Simulation summary

Compound & Symmetry & Functional & Volume [Å^3/atom] & experimental value \\
\hline
Rb$_2$TeO$_4$ & Fd$\bar{3}$m, #227 & r2SCAN & 20.1 & - \\
Nd$_2$Si$_2$O$_7$ & P2$_1$/c, #14 & r2SCAN & 12.4 & Nd2Si2O7 (P212121): volume = 13.84 Å³/atom (diffraction) \\
W2CrNiB3 & Cmcm & r²SCAN+rVV10 & 9.7 & - \\
Li$_2$HgSiTe$_4$ & I$\bar{4}$2m, #121 & r²SCAN+rVV10 & 29.9 & - \\
SbSeBr & F$\bar{4}$3m, #216 & r²SCAN+rVV10 & 31.2 & - \\
SrNiGeH & P4/nmm, #129 & r2SCAN & 17.6 & - \\
SrCo$_2$SiP & I4mm, #107 & r²SCAN+rVV10 & 16.2 & - \\
NaHSe & Pmc2$_1$, #26 & r2SCAN & 19.6 & - \\
Ti$_2$AuIn & I4/mmm, #139 & r2SCAN & 17.9 & - \\
Na$_2$TiTaS$_4$ & P2/m, #10 & r2SCAN & 18.2 & - \\
Li5P & P-3m1 & r2SCAN & 14.3 & - \\
NeIr4P12 & Im-3 & r2SCAN & 15.4 & - \\
Mg$_2$AgZn$_3$ & P6$_3$/mmc, #194 & r2SCAN & 16.6 & - \\
SrCu$_2$O$_3$ & Pmmm, #47 & rev-vdW-DF2 & 13.2 & - \\
LiAlS2 & Pmc21 & r2SCAN & 19.8 & - \\
NaBiTi$_2$O$_6$ & P4mm, #99 & r2SCAN & 12.6 & - \\